DFT results

## monoclinic Cs2SiS3 in C2/m, monoclinic
r2SCAN results
electrons' distance to the next band at their edge: 0.52 eV
holes' least distance to the next band, among the states near their edge: 0.00 eV
hole mass in the lightest direction: 5.09 mₑ
hole mass in the heaviest direction: 28.21 mₑ
distance from the holes' edge to the other spin's: 0.00 eV
holes' distance to the next band at their edge: 0.18 eV

## monoclinic magnesium metaborate in P2_1/c, monoclinic, (110)-oriented surface
r2SCAN results
surface energy: 1.1 J/m²

## rhombohedral Ti4V7ReO28 in R3, rhombohedral
r2SCAN results
net moment: 0.0 μB per atom

## orthorhombic Mg2InSbN4 in Pmn2_1, orthorhombic, start: r²SCAN
GW (G0W0@r²SCAN) results
theoretical band gap: 2.5 eV

## double perovskite Sr2InOsO6
r2SCAN results
theoretical band gap: 1.3 eV

## cubic Ba2DySbO6 in Fm-3m, cubic
HSE06 results
remark: 4f levels left out
theoretical least direct gap: 5.61 eV
observed: band gap 4.52 eV (UV-Vis reflectance)

## cubic Sc3InO in Pm-3m, cubic
r²SCAN+rVV10 results
volume: 17 Å³ per atom

## Ba2CdO3 in Immm
r²SCAN, without spin-orbit coupling, over all directions results
mean electron mass: 0.65 electron masses

## orthorhombic Y4PtTe in Pnma, orthorhombic
r2SCAN results
density: 6.98 g/cm³
energy above competing phases: 43 meV/atom
cohesive energy: 5.08 eV/atom
states at Fermi level: 0.80 per eV per atom

## V2CP MAX phase, (10-10)-oriented surface
RPBE results
adsorption energy of O by RPBE: -0.04 eV

## trigonal caesium hexafluorohafnate in P-3m1, trigonal
a fit to the RPA's screening (on r²SCAN's bands) results
inverse range of the screening: 1.37 Å⁻¹

## triclinic K24Ag7RhF48 in P-1, triclinic
r2SCAN results
remark: the magnetic order is undecided
net moment: 0.1 μB per atom